DFT results

When Lu5Ag2Sb [I4/mcm] is calculated with r²SCAN+rVV10, the bulk modulus K is 73 GPa. When a Pt6Sb(10-11) slab [P6_3/m] is calculated with r2SCAN, the surface energy σ is 0.88 J/m2. We ran r²SCAN+rVV10 on the (010) surface of LaIr [Cmcm] and found that its surface energy σ is 0.98 J/m2. When rock-salt CaS [Fm-3m] is calculated with r2SCAN, the V/N is 23.1 Å^3/atom. In the lab, it shows a volume of 23.03 Å³/atom (diffraction). When a Dy2NiSn6(1 5 1) slab [Cmmm] (no spin) is calculated with r2SCAN, the surface energy σ is 0.91 J/m2. We ran r2SCAN on Y2Zr7P10 [C2/m] and found that its shear modulus G is 72 GPa and its Young's modulus (Y) is 178 GPa. When Cs2PtTe2S [P-1] is calculated with r2SCAN, the shear modulus G is 8 GPa and the Young's modulus (Y) is 20 GPa. We ran r2SCAN on LiCuAl2S4 [I-4] and found that its ΔH_f is -1.22 eV atom⁻¹. When Cu4Sn3Sb [P-6m2] is calculated with r²SCAN+rVV10, the theoretical energy gap is 0.00 eV. We ran HSE06 on LuYO2(O2) [Cm] and found that its theoretical energy gap is 5.85 eV. When In15Mo8SbO48 [Cmm2] is calculated with r²SCANh, the V/N is 12.1 Å^3/atom. When Ba3NiScSiO4 [P4/nmm] is calculated with r²SCAN+rVV10, the ΔH_f is -2.57 eV atom⁻¹. When NaTlSr3O4 [R-3m] is calculated with r²SCAN+rVV10, the V/N is 17.4 Å^3/atom. When a Rh2RuS4(1 3 -1) slab [C2/m] is calculated with r²SCAN+rVV10, the surface energy σ is 1.08 J/m2. When LaMn2AuTe2O12 [P-1] is calculated with r²SCAN+U, the V/N is 12.9 Å^3/atom. When ordered In0.5Al0.5P [Pmn2_1] is calculated with HSE06, the theoretical energy gap is 2.06 eV. Experimentally, In0.5Al0.5P (zincblende random alloy, F-43m) has a smallest direct gap of 2.6 eV (film, low-temperature optical absorption).